{"formula": "GaBiS (gallium bismuth sulfide)", "sg": "C2/m", "case": "+0.5% biaxial strain in the (100) plane", "xc": "HSE06+D3", "maximum distance from Bi to its first-shell neighbors [angstrom]": 2.973, "relative change in the (100) interplanar spacing [%]": -0.381}
{"formula": "ZnPb5S3Te3", "sg": "P3m1", "xc": "DFT-PBEsol", "remark": "doubtful: the gap is so narrow that the bands may be inverted", "direction-averaged hole mass mh (harmonic mean) [m_e]": 0.372}
{"formula": "ZrRuCoAl intermetallic", "sg": "F-43m", "xc": "SCAN", "remark": "doubtful: the gap is so narrow that the bands may be crossed or inverted", "calculated smallest direct gap [eV]": 0.122}
{"formula": "Ag3Cu2NiSb2 (silver copper nickel antimonide)", "sg": "R3m", "xc": "SevenNet-l3i5 (machine-learned potential)", "volume per atom [Å^3/atom]": 17.3}
{"formula": "GaIn2PAs2", "sg": "Pm", "xc": "PET-OMAD-S (machine-learned potential)", "G_VRH [GPa]": 28.93, "VRH Young's modulus [GPa]": 74.75, "Poisson's ratio (Hill)": 0.292, "empirical Vickers hardness estimate [GPa]": 4.369, "longitudinal wave velocity of the polycrystalline aggregate [km/s]": 4.342, "transverse wave speed cT in a polycrystalline solid [km/s]": 2.354}
{"formula": "CaCu4P2 (calcium copper phosphide)", "sg": "Cmmm", "xc": "DFT-PBEsol", "heat of formation [eV per atom]": -0.45}
{"formula": "CoRuAg14 intermetallic", "sg": "Cmmm", "xc": "PET-OMat-S (machine-learned potential)", "volume per atom [Å^3/atom]": 17.2}
{"formula": "Sr2RhH5", "sg": "I4mm", "xc": "mTASK", "calculated band gap [eV]": 1.68}
{"formula": "CuMoO4-III", "sg": "P-1", "case": "+2% biaxial strain in the (001) plane", "xc": "DFT-PBEsol", "DOS within ~0.4 eV of EF [states/eV per atom]": 0.338, "maximum spin magnetic moment on a single atom [Bohr magnetons]": 0.000}
{"formula": "C7H4Br2O", "sg": "P21/m", "case": "+1.5% biaxial strain in the (010) plane", "xc": "rVV10", "volume per atom [Å^3/atom]": 12.9, "experimental value": "unstrained C7H4Br2O (P21/m): volume = 12.96 Å³/atom (123 K, diffraction)"}
{"formula": "NbMoS4", "sg": "P-3m1", "xc": "rev-vdW-DF2", "volume per atom [Å^3/atom]": 18.5}
{"formula": "FeRhPdMn", "sg": "I-4m2", "case": "at 6 GPa", "xc": "DFT-r2SCAN", "remark": "doubtful: it relaxed to a cell whose proportions differ from the given one's by over 8%", "net magnetic moment μ [μB/atom]": 0.10}
{"formula": "TiMoPtSi3 (titanium molybdenum platinum silicide)", "sg": "Amm2", "xc": "OFR2", "calculated band gap [eV]": 0.00}
{"formula": "C4H6AuF6N2P", "sg": "Pa-3", "case": "-2% uniaxial strain along [110]", "xc": "r2SCAN+D3(BJ)", "remark": "doubtful", "electron effective mass [m_e]": 1.97}
{"formula": "InScAl2N4 (indium scandium aluminum nitride)", "sg": "I-4m2", "case": "on the lattice of YScAl2N4", "xc": "optB86b-vdW", "electron effective mass [m_e]": 0.19}
{"formula": "C13H16Ru", "sg": "P-1", "case": "at 2 GPa", "xc": "DFT (LDA)", "calculated band gap [eV]": 3.04}
{"formula": "GaIn3As3Sb", "sg": "Amm2", "xc": "DFT (LDA)", "volume per atom [Å^3/atom]": 27.6}
{"formula": "Au4S3 (gold sulfide)", "sg": "I41/amd", "xc": "SOGGA", "DOS within ~0.4 eV of EF [states/eV per atom]": 0.424}
{"formula": "NbW2Pt2Al4 intermetallic", "sg": "C222", "xc": "PBEsol+DMFT", "largest screened d-shell local moment in the paramagnetic phase [Bohr magnetons]": 0.164, "instantaneous d-shell moment (maximum over sites) [Bohr magnetons]": 1.755, "ratio of the quasiparticle effective mass to the band mass": 1.034}
{"formula": "GaAlHgSe2Te2", "sg": "C2", "xc": "SCAN", "remark": "doubtful: it includes the strain energy of another functional's geometry", "heat of formation [eV per atom]": -0.51}
{"formula": "GeGaBiSe", "sg": "P3m1", "case": "on the lattice of GeGaSbSe", "xc": "PET-OMat-S+D3(BJ) (machine-learned potential)", "bulk modulus B [GPa]": 40}
{"formula": "Sn2SeTe", "case": "isolated sheet, +2.4% biaxial strain in its plane", "xc": "DFT-HSE06", "calculated smallest direct gap [eV]": 1.131, "E_strained − E_unstrained [meV per atom]": 7.884, "mean normal membrane stress (tension positive) [N/m]": 1.990}
{"formula": "Ti5AgIn4 intermetallic", "sg": "P4/mmm", "xc": "PET-OMat-S (machine-learned potential)", "elastic constant C44 [GPa]": 73.99, "Poisson's ratio (Hill)": 0.273, "longitudinal wave velocity of the polycrystalline aggregate [km/s]": 4.754, "transverse wave speed cT in a polycrystalline solid [km/s]": 2.656, "ΘD (elastic) [K]": 330.8}
{"formula": "HfPdGa intermetallic", "sg": "P-62m", "xc": "DFT-r2SCAN", "volumetric mass density [g cm⁻³]": 11.50, "mean nearest-neighbour distance [angstrom]": 2.670, "unit-cell parameter a [angstrom]": 7.168, "c-axis lattice parameter [angstrom]": 3.453, "average of the 9 shortest interatomic distances from the Pd site [angstrom]": 2.722}